tetragonal AgInSn$_{2}$ in P4/mmm, No. 123, +2.25% shear deformation between [100] and [001] / DFT-PBEsol / minimum optical phonon frequency ω$_{min}$ at the Γ point (imaginary modes negative): 39.61 cm⁻¹
trigonal MgZn$_{5}$O$_{6}$ in P-3m1, No. 164, uniaxial strain ∥ [0001]: +0.5% / MACE-MPA-0 (machine-learned potential) / mean atomic volume: 10.1 Å³/atom
Sn3Ge5 in P-4m2, -1.5% biaxial strain in the (110) plane / PET-MAD-S 1.6 (machine-learned potential) / elastic strain energy: 3.068 meV per atom / average of the two in-plane principal stresses (tension taken as positive): -1.182 GPa
hexagonal WC in P-6m2, +1.5% biaxial strain in the (11-20) plane / DFT-r2SCAN (remark: without LO-TO splitting) / top zone-centre optical mode: 602 cm⁻¹
Ir2CoAl3 in P4/mmm / DFT-PBEsol / mean atomic volume: 12.7 Å³/atom
rhombohedral ordered In$_{0.6}$Ga$_{0.4}$As$_{0.2}$Sb$_{0.8}$ in R3m, No. 160 / DFT-PBEsol (remark: without LO-TO splitting) / top zone-centre optical mode: 234 cm⁻¹
BeCuAgGeTe4 in I-4 / DFT-PBEsol (remark: without LO-TO splitting) / top zone-centre optical mode: 453 cm⁻¹
α-CdSO4 in Pmn21 / DFT-r2SCAN / θ$_{D}$ from the mean sound velocity: 363.6 K
trigonal CdHg$_{3}$Zn$_{2}$S$_{6}$ in P3m1, No. 156 / PET-MAD-S 1.6 (machine-learned potential) / polycrystalline shear modulus in the Voigt-Reuss-Hill approximation: 17.98 GPa / Young's modulus E in the Hill approximation: 49.11 GPa / elastic tensor component C$_{11}$: 81.14 GPa / elastic tensor component C$_{12}$: 49.39 GPa / elastic tensor component C$_{13}$: 45.06 GPa / elastic tensor component C$_{33}$: 109.5 GPa
monoclinic CaGeS$_{2}$ in Pm, No. 6 / DFT-PBEsol / bulk modulus K: 51 GPa
tetragonal Rb$_{2}$ZnGeTe$_{4}$ in I-42m, No. 121 / rSCAN / E$_{f}$: -0.70 eV/atom
tetragonal RbMgCsF$_{4}$ in I4mm, No. 107 / DFT-PBEsol / effective mass of electrons: 0.46 m₀
rhombohedral AuGeAs in R3m, No. 160 / DFT (LDA) (remark: doubtful: it includes the strain energy of another functional's geometry) / E$_{f}$: 0.10 eV/atom
Ge2O3 in R-3 / r2SCAN+rVV10 / crystallographic density D$_{x}$: 4.856 g/cm³ / average nearest-neighbor distance ⟨d$_{NN}$⟩: 1.901 Å / length of lattice vector a: 4.837 Å / c-axis length: 19.57 Å / avg. distance from Ge to its 3 NNs: 1.926 Å
orthorhombic TiPdCu$_{2}$ in Pmmn, No. 59 / SCAN (remark: doubtful: it includes the strain energy of another functional's geometry) / E$_{f}$: -0.36 eV/atom
tetragonal RuPdP in P4/nmm, No. 129 / MACE-MPA-0 (machine-learned potential) / mean atomic volume: 14.5 Å³/atom
tetragonal Y$_{2}$NiGa in P4/mmm, No. 123 / DFT (LDA) / minimum optical phonon frequency ω$_{min}$ at the Γ point (imaginary modes negative): 103.6 cm⁻¹
tetragonal Cs$_{3}$Ag$_{2}$I in P4/mmm, No. 123 / DFT-PBEsol / directionally averaged hole effective mass (harmonic mean): 0.233 m₀
rhombohedral MoV$_{2}$TaC$_{4}$ in R3m, No. 160 / DFT-PBEsol / elastic tensor component C$_{33}$: 564.9 GPa / elastic tensor component C$_{44}$: 235.5 GPa / Poisson's ratio (Voigt–Reuss–Hill average): 0.239 / polycrystalline P-wave velocity: 8.153 km s⁻¹ / shear sound speed (polycrystalline): 4.777 km s⁻¹ / θ$_{D}$ from the mean sound velocity: 739.8 K
Ag2HgBr2I2 in P1, -0.75% biaxial strain in the (010) plane / DFT-HSE06 / computed smallest valence-to-conduction band gap at the same k-point: 2.281 eV
tetragonal ordered GaSb$_{0.2}$As$_{0.8}$ in I-4m2, No. 119 / DFT-HSE06 / mean atomic volume: 24.1 Å³/atom
tetragonal GaB$_{2}$As$_{3}$ in I-4m2, No. 119 / GLLB-SC / computed smallest valence-to-conduction band gap at the same k-point: 0.943 eV
rhombohedral CsAcSeTe in R3m, No. 160, uniaxial strain ∥ [0001]: -2.4% / DFT-HSE06 (remark: without LO-TO splitting) / top zone-centre optical mode: 129 cm⁻¹
cubic TiNbMo$_{4}$ in F-43m, No. 216 / MACE-MPA-0 (machine-learned potential) / polycrystalline shear modulus in the Voigt-Reuss-Hill approximation: 72.55 GPa / Young's modulus E in the Hill approximation: 195.1 GPa / elastic tensor component C$_{11}$: 278.5 GPa / elastic tensor component C$_{12}$: 174.8 GPa / elastic tensor component C$_{44}$: 90.85 GPa / Poisson's ratio (Voigt–Reuss–Hill average): 0.345
LaAuZnSb2 in P3m1 / DFT (LDA) / mean atomic volume: 26.2 Å³/atom
YSc5WO12 in P1, -2% biaxial strain in the (001) plane / DFT-r2SCAN / elastic strain energy: 9.084 meV per atom / average of the two in-plane principal stresses (tension taken as positive): -6.339 GPa
Ba2H3Br in P-3m1 / DFT (LDA) (remark: without LO-TO splitting) / top zone-centre optical mode: 929 cm⁻¹
orthorhombic HfRhPdAg in Pmmm, No. 47 / DFT-r2SCAN / mean atomic volume: 16.0 Å³/atom
orthorhombic Mo$_{3}$Ir$_{2}$Cu$_{3}$ in Amm2, No. 38 / DFT-HSE06 / density of electronic states g(E) within roughly 0.2 eV on either side of the Fermi level: 0.680 states/eV per atom
cubic MgNbAl$_{4}$ in F-43m, No. 216 / MACE-MPA-0 (machine-learned potential) / polycrystalline P-wave velocity: 7.280 km s⁻¹ / shear sound speed (polycrystalline): 4.309 km s⁻¹ / θ$_{D}$ from the mean sound velocity: 560.5 K
ceria (CeO$_{2}$), uniaxial ε_[001] = +1.5%, ε$_{⊥}$ = 0 / DFT-HSE06 / computed smallest valence-to-conduction band gap at the same k-point: 3.572 eV [lab value: unstrained CeO2 (fluorite, Fm-3m): smallest direct gap 3.37 eV (powder, diffuse reflectance)]
tetragonal CaHfV$_{2}$O$_{8}$ in I-4m2, No. 119 / MGGAC / computed bandgap: 3.17 eV